{"compound": "SnGeSi", "space_group": "P3m1", "system": "+2.4% uniaxial deformation along [0001]", "method": "r²SCAN", "unit-cell edge length a [angstrom]": 4.154, "lattice constant c [angstrom]": 10.49, "density ρ [g/cm3]": 4.646, "average distance from each atom to its closest neighbor [angstrom]": 2.544, "shortest Ge nearest-neighbour distance [angstrom]": 2.493, "d_max from Ge to its first coordination shell [angstrom]": 2.601}
{"compound": "Fe3Sn", "space_group": "Fm-3m", "system": "spins ferromagnetic", "method": "GGA-PBE", "DOS within ~0.4 eV of EF [states/eV per atom]": 0.922, "spin polarization near the Fermi level [%]": -45.09, "maximum local spin moment [μB]": 2.594, "lab value": "Fe3Sn (P63/mmc): ordered moment = 2.27 μB (single crystal, for Fe, 2 K, SQUID saturation magnetisation per Fe)"}
{"compound": "Ta3SbSe16I2", "space_group": "F222", "method": "GGA-PBEsol", "ΔHf [eV per atom]": -0.38}
{"compound": "PbNi2V2O8", "space_group": "R-3", "method": "PBE+U", "total magnetic moment per atom [Bohr magnetons per atom]": 0.00}
{"compound": "cubic CuIr2S4", "system": "(001)-plane biaxial strain: -1.5%", "method": "PET-OMAD-S (machine-learned potential)", "atomic volume [Å³/atom]": 16.5, "lab value": "unstrained CuIr2S4 (Fd-3m): volume = 17.05 Å³/atom (295 K, diffraction)"}
{"compound": "Cs2CdS2O6", "space_group": "R-3m", "method": "BLYP", "ΔHf [eV per atom]": -1.57}
{"compound": "ordered PtGe0.5Si0.5", "space_group": "Pmc21", "system": "-0.75% uniaxial deformation along [010]", "method": "DFT-LDA", "unit-cell edge length a [angstrom]": 3.627, "b [angstrom]": 11.83, "lattice constant c [angstrom]": 5.660, "density ρ [g/cm3]": 13.43, "average distance from each atom to its closest neighbor [angstrom]": 2.431, "shortest Si nearest-neighbour distance [angstrom]": 2.403}
{"compound": "ordered Sn0.5Si0.5", "space_group": "Pmma", "system": "Pmm2 ordering, 50% unlike pairs", "method": "GFN1-xTB (tight binding)", "E − E(Pmma ordering) [meV/atom]": 0.000}
{"compound": "ordered AlP0.5As0.5", "space_group": "Cm", "method": "GGA-PBEsol", "total (electronic + ionic) dielectric constant": 11.1}
{"compound": "SnAsSe3", "system": "two-dimensional (2D) nanosheet, uniaxial strain εyy = +4.8%, y in-plane and ⊥ shortest lattice vector", "method": "HSE03", "remark": "doubtful: the k-points may have missed a band edge, or a crossing of bands", "calculated E_gap [eV]": 1.01}
{"compound": "MgZn6O7", "space_group": "R3m", "system": "+3% biaxial strain in the (0001) plane", "method": "GGA-PBEsol", "unit-cell edge length a [angstrom]": 3.324, "lattice constant c [angstrom]": 53.82, "density ρ [g/cm3]": 5.114, "average distance from each atom to its closest neighbor [angstrom]": 1.987, "shortest Mg nearest-neighbour distance [angstrom]": 1.988, "d_max from Mg to its first coordination shell [angstrom]": 1.998}
{"compound": "LuMo6S8", "space_group": "R-3", "method": "DFT-LDA", "unit-cell edge length a [angstrom]": 8.889, "lattice constant c [angstrom]": 11.13, "density ρ [g/cm3]": 6.585, "average distance from each atom to its closest neighbor [angstrom]": 2.408, "lab value": "a = 9.08, c = 11.15 Å (rhombohedral, hexagonal axes)"}
{"compound": "YSc4In3N8", "space_group": "Pm", "system": "biaxially strained by +2% in the (001) plane, cell otherwise fixed", "method": "GGA-PBEsol", "hole effective mass (harmonic mean over directions) [m_0]": 0.535, "energy difference ΔE with respect to the unstrained lattice [meV/atom]": 13.22, "mean in-plane stress (negative in compression) [GPa]": 8.642}
{"compound": "ordered Ge0.375Si0.625", "space_group": "P3m1", "method": "PET-OMat-S (machine-learned potential)", "ΔHf [eV per atom]": 0.03}
{"compound": "ordered W0.5Mo0.5Te2", "space_group": "P-6m2", "system": "(0001)-plane biaxial strain: +1.5%", "method": "optB88-vdW", "hole effective mass (harmonic mean over directions) [m_0]": 1.179, "energy difference ΔE with respect to the unstrained lattice [meV/atom]": 5.415, "mean in-plane stress (negative in compression) [GPa]": 2.079}
{"compound": "wurtzite AlSb", "system": "(11-20)-plane biaxial strain: -0.5%", "method": "WC", "calculated smallest valence-to-conduction band gap at the same k-point [eV]": 0.975, "lab value": "unstrained AlSb (F-43m): smallest direct gap = 2.27 eV (300 K)"}
{"compound": "ordered MoS0.5Se1.5", "system": "two-dimensional (2D) nanosheet, uniaxially strained by +0.8% along a shortest lattice vector", "method": "GFN1-xTB (tight binding)", "energy difference ΔE with respect to the unstrained lattice [meV/atom]": 0.477, "2D uniaxial stress σ (positive in tension) [N/m]": 0.583}
{"compound": "Mg3Zn4O7", "space_group": "R3m", "system": "R3m ordering, 29% unlike pairs", "method": "GGA-PBEsol", "hole effective mass (harmonic mean over directions) [m_0]": 0.728}
{"compound": "SnGeSi2O8", "space_group": "Immm", "system": "at 3 GPa", "method": "mBJ", "calculated smallest valence-to-conduction band gap at the same k-point [eV]": 4.310}
{"compound": "Ni3Pd", "space_group": "Fm-3m", "system": "at 2 GPa", "method": "GGA-PBE", "total magnetic moment per atom [Bohr magnetons per atom]": 0.53, "lab value": "Ni0.75Pd0.25 (alloy, Fm-3m) at ambient pressure: saturation moment per atom = 0.59 μB"}
{"compound": "AlB5N5P", "space_group": "Cm", "method": "PET-MAD-S 1.6+D3(BJ) (machine-learned potential)", "K0 [GPa]": 79}
{"compound": "4H-SiC", "space_group": "P63mc", "system": "P63mc symmetry prior to optimization", "method": "GGA-PBE", "structural energy difference relative to the P3m1 form [meV/atom]": -0.82}
{"compound": "TaWRu2Co2", "space_group": "Imm2", "method": "GGA-PBEsol", "remark": "doubtful", "total magnetic moment per atom [Bohr magnetons per atom]": 0.11}
{"compound": "SnHfSi2O8", "space_group": "Imm2", "system": "(001)-plane biaxial strain: +0.8%", "method": "HSE06@PBE", "calculated smallest valence-to-conduction band gap at the same k-point [eV]": 4.794}
{"compound": "PbFe2TiO6", "space_group": "R3", "system": "+1% biaxial strain in the (0001) plane, other dimensions held", "method": "GGA-PBEsol", "maximum local spin moment [μB]": 3.660, "energy difference ΔE with respect to the unstrained lattice [meV/atom]": 2.189, "mean in-plane stress (negative in compression) [GPa]": 3.794}
{"compound": "SrNi2Ge2", "space_group": "I4/mmm", "system": "+2% uniaxial deformation along [001]", "method": "DFT-LDA", "DOS within ~0.2 eV of EF [states/eV per atom]": 0.643, "energy difference ΔE with respect to the unstrained lattice [meV/atom]": 1.434, "uniaxial normal stress (compression negative) [GPa]": 1.326}
{"compound": "Sr3ZrTi2O9", "space_group": "P-3m1", "method": "MACE-MPA-0+D3(BJ) (machine-learned potential)", "remark": "without LO-TO splitting", "ω_max(Γ) [cm⁻¹]": 843}
{"compound": "ScYAl2O6", "space_group": "R32", "method": "GGA-PBE", "density ρ [g/cm3]": 4.691, "average distance from each atom to its closest neighbor [angstrom]": 1.949, "unit-cell edge length a [angstrom]": 5.237, "lattice constant c [angstrom]": 12.69, "mean Sc-site bond distance (CN = 3) [angstrom]": 2.084}
{"compound": "CrMoN2", "space_group": "Cm", "system": "biaxially strained by +2.4% in the (100) plane, cell otherwise fixed", "method": "DFT-LDA", "remark": "doubtful: the cells may differ in a second way, such as a distortion that only some of them made, so their differences needn't come from the stated change", "DOS within ~0.4 eV of EF [states/eV per atom]": 0.552}
{"compound": "MgAlLuO4", "space_group": "I4mm", "method": "GGA-PBEsol", "calculated smallest valence-to-conduction band gap at the same k-point [eV]": 1.905}
{"compound": "Ga3AlIn2N6", "space_group": "P31m", "system": "+3% uniaxial deformation along [1-100]", "method": "PW91", "effective mass of electrons [m_0]": 0.14}
{"compound": "Zr2CN", "space_group": "Pnma", "method": "PET-MAD-S 1.6 (machine-learned potential)", "atomic volume [Å³/atom]": 12.6}